| Compound | Symmetry | Case | measured | Method | Remark | Result |
|---|---|---|---|---|---|---|
| tetragonal intermetallic Sc2Co | I4/mcm | - | - | DFT (PBEsol) | - | net spin moment 0.00 μ_B/atom |
| monoclinic KZn4(BO3)3 | P2/c | - | - | PBE0 | - | calculated electronic band gap 5.45 eV |
| inverse spinel cobalt gallate | Imma | - | - | HSE06+D3 | - | heat of formation -1.89 eV atom⁻¹ |
| half-Heusler hafnium nickel tin | F-43m | - | a = 6.084 Å (diffraction) | rVV10 | - | length of lattice vector a 6.156 Å |
| cubic magnesium germanide | - | on the r2SCAN structure | refractive index = 3.9 (at 550 nm, approximate value) | r²SCAN with independent particles and r²SCAN's gap | at long wavelengths | real part of the refractive index 3.66; linear birefringence 0.000 |
| rock-salt RbI | Fm-3m | - | band gap = 6.3 eV (NaCl structure) | HSE06, corrected for spin-orbit coupling | - | calculated electronic band gap 4.45 eV |
| rock salt strontium selenide | Fm-3m | - | zone-centre LO phonon = 201 cm⁻¹ | r²SCAN+D4 | - | highest vibrational frequency at Γ including longitudinal-transverse optical splitting 204 cm⁻¹; ωLO(Γ) 204 cm⁻¹ |
| pyrite cobalt disulfide | - | - | volume = 14.16 Å³/atom (295 K, diffraction) | PBE+D3 | - | atomic volume 13.4 Å^3/atom |
| hexagonal perovskite Ba3MgSb2O9 | - | - | static permittivity = 21.5 (ceramic, at 5.1 GHz) | r²SCAN+rVV10 | - | static relative permittivity 16.2 |
| 2D layered perovskite cesium antimony iodide | - | on the r2SCAN+rVV10 structure | - | CAM-B3LYP | - | calculated lowest direct bandgap 4.08 eV |
| monoclinic K4Ge(P2S6)2 | C2/c | - | volume = 25.91 Å³/atom (293 K, diffraction) | rev-vdW-DF2 | - | atomic volume 25.4 Å^3/atom |
| cubic europium hexaboride (EuB6) | Pm-3m | - | - | B3LYP | - | calculated electronic band gap 0.00 eV |
| Tl6SeI4 | P4/mnc | - | volume = 37.04 Å³/atom (diffraction) | optB88-vdW | - | atomic volume 38.1 Å^3/atom |
| O3-LiVO2 | - | - | - | DFT (PBEsol) | - | spin magnetic moment of V 1.01 μB |
| witherite (BaCO3) | Pnma | - | formation enthalpy = -1218.8 kJ/mol (298 K) | PET-MAD (a learned potential that was trained on r²SCAN), at its own relaxed structure and not DFT's | - | heat of formation -2.47 eV atom⁻¹ |
| NaI | Fm-3m | - | bulk modulus = 15.1 GPa (piston volume) | HSE06+D3 | - | bulk modulus K 21 GPa |